Computed values

DFT-LDA predicts that the In2SrI4 (100) surface [C2/m] (18.2 Å film) has an E_vac − E_CBM of 3.44 eV. r2SCAN+D3(BJ)-ATM gives inverse perovskite Ba3SiO a computed largest spacing between adjacent energy levels near the Fermi level of 0.488 eV and a computed electronic gap between occupied and empty levels of 0.488 eV. As measured, Ba3SiO (Pnma) has a band gap of 0.62 eV (orthorhombic inverse perovskite, ceramic, 300 K, diffuse reflectance). rMS-RPBEl predicts that a neutral Sc-on-Sb antisite in Sc10Ga3Sb3 [P-62m] (32-atom cell, from the pure elements) (remark: doubtful: it includes the strain energy of another functional's geometry) has an E_form of 3.84 eV. r2SCAN+D3(BJ)-ATM gives Li_Ag in Ag2Pd9Nb [P4/mmm] (1 in 4) a near-Fermi-level density of states (DOS, window half-width ≈ 0.4 eV) of 0.750 states/eV per atom. PET-MAD-S 1.6 (machine-learned potential) gives Sc_Zr in InZr3Hf3 [P63/m] (1 in 12) an energy of substitution of -0.01 eV. r²SCAN gives P_i^{×} in rock-salt YbP (32-atom cell) a largest displacement magnitude among host-lattice atoms of 0.326 Å. TM gives a (110) film of AgBSe2 (about 8 Å thick (on the ordered crystal's own axes), with Te for the outermost Se) a valence band maximum below the vacuum level of 5.16 eV. r²SCAN predicts that the CuNbTe2 (001) surface [P21/m] (20.6 Å film) has a near-Fermi-level density of states (DOS, window half-width ≈ 0.2 eV) of 0.286 states/eV per atom. rVV10 predicts that Sn_Se (site 1 of 4) in 4Ha-TaSe2 (1 in 32) (remark: doubtful: the cells may differ in a second way, such as a distortion that only some of them made, so their differences needn't come from the stated change) has an energy of substitution of 1.88 eV. OFR2 gives a neutral Ti vacancy (site 2 of 5) in Ti7WCu8 [Amm2] (32-atom cell) a near-Fermi-level density of states (DOS, window half-width ≈ 0.4 eV) of 0.772 states/eV per atom. GGA-PBEsol predicts that the BiCu3S4 (110) surface [Pmn21] (9.9 Å film) has a near-Fermi-level density of states (DOS, window half-width ≈ 0.2 eV) of 0.668 states/eV per atom. r²SCAN predicts that Y_Mg^{×} (site 2 of 3) in Y4Mg5Ca [P4/mmm] (40-atom cell) has a near-Fermi-level density of states (DOS, window half-width ≈ 0.4 eV) of 0.972 states/eV per atom. HSE predicts that an atomically thin sheet of PdF4 has a valence band maximum below the vacuum level of 10.71 eV. HISS gives Ga4Ir2Mn [C2/m] a computed E_gap of 0.00 eV. r²SCAN predicts that Cd3MgSe2Te2 [Amm2] has a computed largest spacing between adjacent energy levels near the Fermi level of 1.280 eV and a computed electronic gap between occupied and empty levels of 1.280 eV. r2SCAN+D3(BJ) gives Ge_O (site 5 of 5) in beta-V2O5 [P21/m] (1 in 20) an a of 6.279 Å, a unit-cell edge length b of 3.641 Å, a length of lattice vector c of 7.024 Å, a ⟨d⟩ from the doped site to its 2 NNs of 1.841 Å and a volume change per atom of 2.237 %. HSE gives V_N^{×} (site 1 of 3) in Nb4Ta4CN3 [P3m1] (48-atom cell) a near-Fermi-level density of states (DOS, window half-width ≈ 0.4 eV) of 0.382 states/eV per atom. r²SCAN gives the (010) surface of La2InGe [Amm2] (4.6 Å film) a computed E_gap of 0.00 eV. r²SCAN gives Ga3Ni4Mg [R-3m] a near-Fermi-level density of states (DOS, window half-width ≈ 0.2 eV) of 0.423 states/eV per atom. rVV10 gives ZrHfS3Se [C2/m] an electron effective mass m* of 0.57 m0. BEEF-vdW gives O_i^{×} in SnGeSe2 [P21/c] (32-atom cell, from the pure elements) (remark: doubtful: it includes the strain energy of another functional's geometry) an E_form of -0.69 eV. GGA-PBEsol predicts that O_i^{×} in BiOsBaO6 [P312] (27-atom cell) has a near-Fermi-level density of states (DOS, window half-width ≈ 0.4 eV) of 0.415 states/eV per atom, a total spin magnetic moment of the cell of 0.000 μ_B and a largest local magnetic moment (spin contribution) of 0.000 μ_B. GGA-PBEsol gives Bi_Mg in Mg2SiO4 [Fd-3m] (25% Bi) (remark: doubtful: the moment doesn't fit the electron count, so bands are partly filled on this k-mesh) a total spin magnetic moment of the cell of 0.787 μ_B and a largest local magnetic moment (spin contribution) of 0.147 μ_B. GGA-PBEsol predicts that the Sn3CdSe4 (10-10) surface [R-3m] (3.6 Å film) has a valence band maximum below the vacuum level of 4.53 eV.